When Cs3Rb3Au2Ge8 [Pmm2] is calculated with DFT-r2SCAN (remark: doubtful: it includes the strain energy of another functional's geometry), the ΔHf is -0.32 eV atom⁻¹.

We ran DFT-PBEsol on a (100)-oriented surface of Mn₂AlB₂ MAB phase (8.6-Å-thick slab) and found that its mean nearest-neighbour distance is 1.996 Å, its height difference between the highest and lowest nuclei in the film is 7.295 Å and its minimum atomic pair distance r_min is 1.741 Å.

We ran Stillinger-Weber (force field) on Cd2Zn3S4Te [R3m] and found that its softest optical mode frequency at q = 0 (negative if unstable) is 41.63 1/cm.

When Au replacing Ga in trigonal Sr₂In₂GaPb [P3m1, #156] (on 1 of 4 sublattice sites) is calculated with PBE+D3 (remark: doubtful: it includes the strain energy of another functional's geometry), the substitution energy E_sub is -0.97 eV.

We ran DFT-PBEsol on a (010)-oriented surface of orthorhombic BaCl₂ [Pnma, #62] (7.0-Å-thick slab) and found that its CBM depth below vacuum is 1.90 eV.

When Ti2SiGe [C2/m] is calculated with DFT (LDA) (remark: without LO-TO splitting), the highest-frequency Γ mode without LO–TO splitting is 382 1/cm.

We ran DFT-PBE on Sb replacing Sn in hexagonal Mn₃Sn [P6₃/mmc, #194] (on 1 of 6 sublattice sites) (remark: doubtful: it includes the strain energy of another functional's geometry) and found that its substitution energy E_sub is -0.20 eV.

We ran DFT-PBE on In2GaP2As [Cm] and found that its average bond length from Ga to its 4 closest atoms is 2.465 Å.

We ran rev-vdW-DF2 on a sheet of MgPbO2 [P4mm] (1 layer) and found that its effective mass of electrons is 0.46 m_e.

We ran rev-vdW-DF2 on GeBiSbTe4 [R3m] and found that its effective mass of electrons is 0.10 m_e.

We ran PET-MAD-S 1.6 (machine-learned potential) on tetragonal Sr₂ZrTiO₆ [I4/m, #87] (remark: doubtful: the cell and its end members may not have kept one structure) and found that its E_mix (ref. SrTiO₃ and SrZrO₃, both I4/mcm) is 10.19 meV atom⁻¹.

When Ni replacing Cu in tetragonal CuAl₄ [I4/mmm, #139] (on 1 of 5 sublattice sites) is calculated with DFT (LDA), the electronic DOS in a window of about ±0.4 eV centered on the Fermi energy is 0.324 states/eV per atom.

When monoclinic ZrTi₃S₂O₆ [C2/m, #12] is calculated with DFT-PBEsol, the ΔHf is -2.56 eV atom⁻¹.

We ran DFT-PBEsol on orthorhombic CuPd₂PAs [Pmm2, #25] and found that its calculated energy gap is 0.00 eV.

When Zn replacing Co in rhombohedral CoAgAl₄ [R3̄m, #166] (on 1 of 4 sublattice sites) is calculated with DFT-r2SCAN, the electronic DOS in a window of about ±0.4 eV centered on the Fermi energy is 0.435 states/eV per atom.

When a nanosheet of monoclinic Ta₂PdSe₆ [C2/m, #12] (2 layers thick) is calculated with rev-vdW-DF2, the calculated energy gap is 0.00 eV. In experiments on bulk Ta2PdSe6 (C2/m), the band gap is 0 eV (a metal, no gap).